Computed values

WSi₂C₃ (space group P3m1); PET-MAD-S 1.6 (machine-learned potential); formation energy per atom 0.04 eV atom⁻¹
MnFe₂ (space group Fmmm); GGA-PBEsol; density of electronic states g(E) within roughly 0.2 eV on either side of the Fermi level 1.184 states/eV per atom; Fermi-surface average of v_F 2.927 10⁵ m/s; degree of spin polarisation around E_F 48.41 %; largest on-site spin moment 2.181 μ_B
In2GaB2P5 (space group R3m); PET-OMat-S (machine-learned potential); formation energy per atom 0.04 eV atom⁻¹
RuIrCo (space group P3m1), at 6 GPa; GGA-PBEsol; dilatation ΔV/V -1.848 %
FeCu₃ (space group P4/mmm), +2.4% equibiaxial strain in (001); GGA-PBEsol; magnetization M 0.00 μ_B/atom
wurtzite magnesium telluride (space group P6₃mc), +2% (0001) biaxial strain, out-of-plane dimension fixed; GGA-PBE; strain energy 6.419 meV atom⁻¹; mean in-plane stress σ_∥ (positive = tensile) 1.458 GPa
ordered Mg₀.₇₅Zn₀.₂₅Te₀.₈₇₅Se₀.₁₂₅ (space group Imm2); GGA-PBEsol; V/N 25.1 Å^3/atom
InGaZnO4 (space group R3m), +0.75% biaxial strain in the (0001) plane; PBE+D3(BJ); calculated band-gap energy 1.08 eV; vs measured: unstrained InGaZnO4 (R-3m): band gap = 3.27 eV (powder, optical gap)
Mg5ZnO6 (space group Amm2); r²SCAN; V/N 11.0 Å^3/atom
ordered Mg₀.₄Zn₀.₆O (space group Imm2), -0.75% equibiaxial strain in (001); LDA; electron band mass 0.25 m_0
rock-salt ZnS (space group Fm-3m); PET-OMAD-S (machine-learned potential); relative total energy (P63mc phase taken as zero) 269.0 meV atom⁻¹
PdNi (space group Pm3̄m); optB88-vdW; calculated band-gap energy 0.00 eV
rock-salt thorium monocarbide; GGA-PBEsol; V/N 18.6 Å^3/atom
vysotskite (palladium(II) sulfide); MACE-MPA-0 (machine-learned potential); V/N 18.0 Å^3/atom; vs measured: volume = 17.07 Å³/atom (diffraction)
WSeTe, free-standing 2D crystal; GGA-PBEsol (remark: doubtful); electron affinity 3.20 eV
indium monotelluride (space group P6₃/mmc); PBE+D3(BJ) (remark: doubtful: the gap is so narrow that the bands may be inverted); electron band mass 0.25 m_0; vs measured: InTe (tetragonal, I4/mcm): electron mass = 0.09 m_e
molybdenum; PET-OMAD-S (machine-learned potential); V/N 15.3 Å^3/atom; vs measured: volume = 15.59 Å³/atom (diffraction)
TiRh₂Al (space group P4/mmm); GGA-PBE; ρ 8.145 g cm⁻³; mean NN distance 2.649 Å; a-axis lattice constant 4.329 Å; unit-cell parameter c 3.053 Å; avg. NN distance at the Rh site (8 neighbors) 2.649 Å
Hf2Ta3CrC6 (space group Cm); MACE-MPA-0 (machine-learned potential); formation energy per atom -0.64 eV atom⁻¹
ordered AuGa₀.₂₅Al₁.₇₅ (space group R3m); MACE-MPA-0 (machine-learned potential); Voigt–Reuss–Hill shear modulus 41.62 GPa; Young's modulus (Voigt–Reuss–Hill average) 109.9 GPa; second-order elastic constant C11 164.0 GPa; second-order elastic constant C12 74.07 GPa; second-order elastic constant C13 67.52 GPa; second-order elastic constant C33 169.4 GPa
YPdZnAl (space group F4̄3m); MACE-MPA-0 (machine-learned potential) (remark: without LO-TO splitting); top zone-centre optical mode 209 cm^-1
HfMnGa2 (space group Cmmm); GGA-PBE; density of electronic states g(E) within roughly 0.2 eV on either side of the Fermi level 0.603 states/eV per atom; degree of spin polarisation around E_F 4.04 %; largest on-site spin moment 2.595 μ_B
sodium lutetium sulfide (space group R3̄m), [11̄00]–[112̄0] shear strain: +2.4%; GGA-PBE; directional harmonic mean hole mass ⟨1/m_h*⟩⁻¹ 0.557 m_0; strain energy 1.653 meV atom⁻¹; shear stress 1.001 GPa
Nb₄MnC₂S₄ (space group P2/m), [100] axis strained uniaxially by +2%; MACE-MPA-0 (machine-learned potential); V/N 15.3 Å^3/atom